{"compound": "Bi2InSbS6", "system": "sheet", "method": "r2SCAN+D3(BJ)", "directional harmonic mean hole mass ⟨1/mh*⟩⁻¹ [m₀]": 1.032}
{"compound": "In3PAsSb", "space_group": "Imm2", "method": "r2SCAN+rVV10", "cell volume per atom [Å^3/atom]": 29.3}
{"compound": "ZrNbCN", "space_group": "P4mm", "system": "+1.5% uniaxial strain along [001]", "method": "PW91", "mean density of states in a window of roughly ±0.4 eV centred on EF [states/eV per atom]": 0.391}
{"compound": "ordered Ta0.25Nb0.75P", "space_group": "Pmmm", "method": "rSCAN", "cell volume per atom [Å^3/atom]": 16.1}
{"compound": "Mn6IrNi", "space_group": "P-6m2", "method": "MACE-MPA-0 (machine-learned potential)", "remark": "without LO-TO splitting", "maximum zone-center phonon frequency (no LO-TO splitting) [1/cm]": 229}
{"compound": "AgCuMn2As2", "space_group": "Pm", "system": "+1.5% uniaxial strain along [100], other dimensions held", "method": "DFT-PBE", "magnetic moment per atom [Bohr magnetons per atom]": 0.00}
{"compound": "Ta2O5", "space_group": "Cmmm", "system": "+3% uniaxial strain along [100], other dimensions held", "method": "DFT-PBE", "remark": "doubtful", "electron effective mass [m₀]": 0.42}
{"compound": "HgPbSeTe", "space_group": "R3m", "method": "LAK", "electron effective mass [m₀]": 0.07}
{"compound": "B2Al4NAs5", "space_group": "P3m1", "method": "DFT-PBEsol", "cell volume per atom [Å^3/atom]": 18.4}
{"compound": "ordered InSe0.75S0.25", "space_group": "P3m1", "method": "PBE+D3(BJ)", "ΔEf [eV/atom]": -0.51}
{"compound": "Cr2S3", "space_group": "R-3", "expt.": "Cr2S3 (phase not stated): formation enthalpy -432.3 kJ/mol (298.15 K)", "method": "DFT-PBEsol", "ΔEf [eV/atom]": -0.77}
{"compound": "MgAlSe2I", "space_group": "P2/m", "method": "TPSS", "ΔEf [eV/atom]": -0.77}
{"compound": "CaB6", "space_group": "Pm-3m", "expt.": "volume 10.17 Å³/atom (diffraction)", "method": "DFT (LDA)", "cell volume per atom [Å^3/atom]": 9.8}
{"compound": "ordered InAs0.5P0.5", "space_group": "P-4m2", "system": "-2% uniaxial strain along [001]", "method": "GFN1-xTB (tight binding)", "min. optical phonon freq. at Γ (imag. as negative) [1/cm]": 31.33}
{"compound": "MoRu", "space_group": "R-3m", "method": "DFT (r2SCAN)", "mean density of states in a window of roughly ±0.2 eV centred on EF [states/eV per atom]": 0.971, "average vF [10⁵ m/s]": 5.867}
{"compound": "SbGaS2Te", "space_group": "Imm2", "method": "PET-OMAD-S (machine-learned potential)", "min. optical phonon freq. at Γ (imag. as negative) [1/cm]": -155.4}
{"compound": "CuInTe2", "space_group": "P4/mmm", "expt.": "CuInTe2 (chalcopyrite, I-42d): bulk modulus 36 GPa", "method": "PET-OMAD-S (machine-learned potential)", "bulk modulus B [GPa]": 60}
{"compound": "PtNi3Ge4", "space_group": "R3", "method": "DFT-PBE", "remark": "doubtful: it includes the strain energy of another functional's geometry", "ΔEf [eV/atom]": -0.13}
{"compound": "ordered MnSe0.5Te0.5", "space_group": "Cm", "system": "-2% biaxial strain in the (010) plane", "method": "DFT-PBEsol", "maximum first-shell bond length around tellurium [Å]": 2.668, "perpendicular strain ε⊥ along the (010) normal [%]": 1.941}
{"compound": "Mg2ZnO3", "space_group": "P-6m2", "system": "+2.4% uniaxial strain along [1-100]", "method": "DFT-PBE", "elastic strain energy [meV/atom]": 1.975, "axial stress under uniaxial loading (tensile positive) [GPa]": 2.462}
{"compound": "LaSi2TaO8", "space_group": "I-4m2", "system": "at 7.5 GPa", "method": "DFT-PBE", "calculated bandgap [eV]": 3.09}
{"compound": "In2Ga3AuAs6", "space_group": "P3m1", "method": "DFT (LDA)", "cell volume per atom [Å^3/atom]": 24.1}
{"compound": "ordered SnS0.5Se1.5", "system": "two-dimensional crystal", "method": "DFT-PBE", "remark": "doubtful", "E_vac − E_CBM [eV]": 5.48}
{"compound": "Sr2NbTiO6", "space_group": "P4/mmm", "method": "DFT-PBEsol", "a [Å]": 3.963, "cell length c [Å]": 7.913, "mass density [g cm⁻³]": 5.506, "average nearest-neighbor distance [Å]": 2.122, "shortest Sr–X distance (X in the first shell) [Å]": 2.713, "maximum first-shell bond length around strontium [Å]": 2.889}